Simulation summary

According to r2SCAN+D3(BJ), a neutral missing lanthanum atom (v(La)) in LaHCl2 (space group P6_3/mmc) (32-atom cell) (remark: doubtful) has a maximum atom-resolved spin moment of 0.487 μ_B.
At the r2SCAN+rVV10 level, a neutral Hf vacancy in HfFeIn5 (space group Pmmm) (28-atom cell, from the pure elements) (remark: doubtful: it includes the strain energy of another functional's geometry) shows a formation energy E_f of 0.11 eV.
At the GGA-PBEsol level, NbNiAs (100) (space group Pnma) (6.2 Å film) shows a density of states N(E) averaged over approximately EF ± 0.2 eV of 0.787 states/eV per atom.
According to r²SCAN, NiAlGe (110) (space group F-43m) (3.9 Å film) (remark: doubtful) has a workfunction of 4.73 eV.
According to GGA-PBEsol, the (100) surface of ZrTi2C3 (space group I4/mmm) (9.4 Å film) has a workfunction of 3.62 eV.
According to PBEsol+DMFT, Fe7Co (110) (space group Fmmm) (5.9 Å film) has a maximum long-time d-shell magnetic moment in the paramagnetic phase of 1.379 μ_B, a largest instantaneous d-shell magnetic moment of 2.245 μ_B and a mass enhancement factor of 2.459.
At the r²SCAN level, chromium replacing iron (Cr(Fe)) (site 3 of 5) in Fe14AlSi (space group P4/mmm) (1 in 28) (remark: doubtful) shows a substitution energy E_sub of 0.66 eV.
According to HSEsol, neutral palladium on the indium site (Pd(In)) (next to 5 In and 6 Pd) in PdIn (space group C2/m) (30-atom cell) has a density of states N(E) averaged over approximately EF ± 0.4 eV of 0.326 states/eV per atom.
According to r²SCAN, a neutral H interstitial in CaGa2O4 (space group Fd-3m) (28-atom cell, from the pure elements) (remark: doubtful: the cells may differ in a second way, such as a distortion that only some of them made, so their differences needn't come from the stated change) has a formation energy E_f of 1.95 eV.
At the GGA-PBEsol level, BaPtGe (space group P2_13) shows a mean atomic volume of 25.6 Å³ per atom. As measured, BaPtGe (P213) has a volume of 25.59 Å³/atom (diffraction).
At the MACE-MPA-0 (machine-learned potential) level, SrGe2O5 (space group P-1) shows a shear modulus (VRH average) of 40.03 GPa, a Young's modulus (Voigt–Reuss–Hill average) of 107.9 GPa, a maximum zone-centre phonon frequency ω_max of the modelled cell of 774.3 cm⁻¹, a ν_VRH of 0.348, a polycrystalline longitudinal sound velocity of 5.747 km/s and a transverse wave speed cT in a polycrystalline solid of 2.777 km/s.
At the r²SCAN level, a neutral missing titanium atom (Va(Ti)) (next to 4 C and 2 N) in Ti3VC2N2 (space group P4/mmm) (32-atom cell) shows an average outward displacement of the defect's nearest neighbors of 0.029 angstrom and a largest host-atom relaxation distance of 0.089 angstrom.
At the SevenNet-0 (machine-learned potential) level, Ag5Cu4 (space group P-3m1) shows a bulk modulus B of 104 GPa.
According to r²SCAN, the (100) surface of SrPdZnGe2 (space group I-4m2) (8.5 Å film) has a workfunction of 3.80 eV.
According to HSE12s, KNa2P (110) (space group Fm-3m) (5.1 Å film) has an IP of 2.38 eV.
At the WC level, arsenic replacing nitrogen (As(N)) (next to 1 Ta and 5 Zr) in Zr5TaN6 (space group Pm) (1 in 12) (remark: doubtful: it includes the strain energy of another functional's geometry) shows a substitution energy E_sub of 5.50 eV.
According to mBEEF, a freestanding sheet of Hf3ZrS4Te4 (space group Pm) (2 layers) has a workfunction of 5.20 eV.
At the WC level, neutral mercury on the thallium site (Hg(Tl)) in Tl2Hg3Se4 (space group C2/c) (36-atom cell) shows a calculated widest gap in the density of states around EF of 0.649 eV and a calculated energy separation between the highest filled and lowest empty states of 0.000 eV. Experimentally, undoped Tl2Hg3Se4 (C2/c) has an optical gap of 1.57 eV (at an unstated temperature).
According to HSE, a neutral missing boron atom (v(B)) in BaLaPt8B2 (space group P6/mmm) (36-atom cell, from the pure elements) (remark: doubtful: it includes the strain energy of another functional's geometry) has a formation energy E_f of 1.31 eV.
According to GGA-PBEsol, a neutral K vacancy in CsKO2 (space group C2/c) (32-atom cell, from the pure elements) (remark: doubtful: the cell's symmetry or starting geometry may have kept it from a lower structure) has a formation energy E_f of 1.94 eV.
At the r2SCAN+rVV10 level, antiperovskite Cr3NAs (100) (7.9 Å film) (remark: doubtful: the cells may be in different spin or electronic states, so their differences needn't come from the stated change) shows a density of states N(E) averaged over approximately EF ± 0.2 eV of 0.387 states/eV per atom, a spin polarisation of the electronic states near the Fermi level of 48.05 % and a maximum atom-resolved spin moment of 2.745 μ_B.
According to LDA, GaAlBN3 (space group P2_1) has a calculated widest gap in the density of states around EF of 4.135 eV and a calculated energy separation between the highest filled and lowest empty states of 4.135 eV.
According to HSEsol, the (100) surface of BaSrCrO4 (space group P21/m) (11.1 Å film) has a CBM depth below vacuum of 1.96 eV.
At the vdW-DF3-opt1 level, a neutral Te-on-Au antisite in AuSn3Te4 (space group R3m) (32-atom cell) shows a density of states N(E) averaged over approximately EF ± 0.4 eV of 0.324 states/eV per atom.